Calculated properties

In3PAs2 in I-4m2, #119
functional: DFT-LDA
cell volume per atom: 27 A^3/atom

Ba2SeS in P4/mmm, #123
functional: r2SCAN meta-GGA
cell volume per atom: 35 A^3/atom

tin indium telluride SnIn2Te4 in I-4m2, #119
functional: PET-OMAD-S (machine-learned potential)
cell volume per atom: 31 A^3/atom

magnesium hafnium titanium oxide MgHfTiO5 in Amm2, #38, -2.4% uniaxial strain along [001]
functional: SevenNet-0 (machine-learned potential)
cell volume per atom: 13 A^3/atom

CeRhCd2In3 intermetallic in P-4m2, #115, +2% biaxial strain in the (100) plane
functional: PET-OMat-S (machine-learned potential)
cell volume per atom: 24 A^3/atom

w-indium nitride, +1% biaxial strain in the (11-20) plane
functional: GFN1-xTB (tight binding)
cell volume per atom: 18 A^3/atom
experiment: unstrained InN (P63mc): volume = 15.39 Å³/atom (diffraction)

Mo3W3B2P2 in Amm2, #38, +1% biaxial strain in the (001) plane
functional: DFT (PBE)
cell volume per atom: 13 A^3/atom

Si5Ge3 in P-43m, #215, -2.25% uniaxial strain along [110]
functional: DFT (PBE)
cell volume per atom: 21 A^3/atom

barium tantalum zirconium oxide Ba2TaZrO6 in P4/mmm, #123, at 2.5 GPa
functional: PBE+rVV10L
cell volume per atom: 14 A^3/atom

hafnium titanium nitride HfTi4N5 in Immm, #71, at 4 GPa
functional: MACE-MPA-0 (machine-learned potential)
cell volume per atom: 10 A^3/atom

magnesium zinc aluminum oxide MgZnAl4O8 in Cm, #8, -1.5% biaxial strain in the (001) plane
functional: DFT (PBE)
cell volume per atom: 10 A^3/atom

lanthanum aluminum scandium oxide LaAlSc2O6 in P4/mmm, #123
functional: r2SCAN meta-GGA
cell volume per atom: 13 A^3/atom

β-molybdenum disilicide in P6_222, #180, +3% biaxial strain in the (0001) plane
functional: DFT (PBE)
cell volume per atom: 14 A^3/atom
experiment: unstrained MoSi2 (I4/mmm): volume = 13.42 Å³/atom (diffraction)

Ta2NbW3 in Cmmm
functional: DFT (PBEsol)
cell volume per atom: 16 A^3/atom

tantalum niobium nitride TaNbN2 in P-6, #174, -1.5% biaxial strain in the (0001) plane
functional: MACE-MPA-0 (machine-learned potential)
cell volume per atom: 11 A^3/atom

α-zirconium in P6_3/mmc, #194, at 8 GPa
functional: DFT-LDA
cell volume per atom: 20 A^3/atom
experiment: Zr (P63/mmc) at ambient pressure: volume = 23.28 Å³/atom (diffraction)

lutetium tantalate in P-4m2, #115
functional: r2SCAN meta-GGA
cell volume per atom: 11 A^3/atom
experiment: LuTaO4 (P2/c): volume = 11.92 Å³/atom (diffraction)

CuFe2Co2Ni7 intermetallic in P-4m2, #115
functional: DFT (PBEsol)
cell volume per atom: 11 A^3/atom

gallium indium oxide GaIn3O6 in R3, #146
functional: DFT (PBEsol)
cell volume per atom: 12 A^3/atom

Ti2KCP in P4mm, #99, -0.75% biaxial strain in the (110) plane
functional: DFT (PBEsol)
cell volume per atom: 21 A^3/atom

tin bismuth tantalum oxide Sn2BiTaO6 in P4/mmm, #123
functional: r2SCAN meta-GGA
cell volume per atom: 15 A^3/atom

rhombohedral antimony triiodide in R-3, #148
functional: PBE+D3(BJ)
cell volume per atom: 40 A^3/atom
experiment: volume = 42.20 Å³/atom (diffraction)

ZrTeO4 in Cmmm, #65
functional: SevenNet-l3i5 (machine-learned potential)
cell volume per atom: 14 A^3/atom

magnesium chloride in Pnnm, #58
functional: r2SCAN+D3(BJ)-ATM
cell volume per atom: 21 A^3/atom
experiment: MgCl2 (P-3m1): volume = 22.68 Å³/atom (diffraction)

aluminum bismuth oxide AlBiO3 in R-3, #148, -1.2% biaxial strain in the (0001) plane
functional: PBEsol+D3
remark: doubtful: it relaxed to a cell whose proportions differ from the given one's by over 8%
cell volume per atom: 13 A^3/atom

Tl2GeCl3I3 in R3m, #160, -1.5% biaxial strain in the (0001) plane
functional: rev-vdW-DF2
cell volume per atom: 32 A^3/atom

MnFe2Ni3 intermetallic in P4/mmm, #123, -0.8% biaxial strain in the (001) plane
functional: DFT-LDA
cell volume per atom: 10 A^3/atom

hafnium germanate in C2/m, #12
functional: DFT (PBEsol)
cell volume per atom: 13 A^3/atom
experiment: HfGeO4 (I41/a): volume = 10.34 Å³/atom (diffraction)

In2AlGaO6 in P-6m2
functional: SevenNet-0 (machine-learned potential)
cell volume per atom: 12 A^3/atom

Ge5SiN8 in R-3m, +2.25% biaxial strain in the (11-20) plane
functional: PET-MAD-S 1.6+D3(BJ) (machine-learned potential)
cell volume per atom: 10 A^3/atom

t-zirconia, +0.5% uniaxial strain along [110]
functional: rigid-ion Morse (force field)
remark: doubtful
cell volume per atom: 11 A^3/atom
experiment: unstrained ZrO2 (P42/nmc): volume = 11.13 Å³/atom (diffraction)

disilicon dinitride oxide in Cmc2_1, #36
functional: DFT (PBEsol)
cell volume per atom: 12 A^3/atom
experiment: volume = 11.82 Å³/atom (diffraction)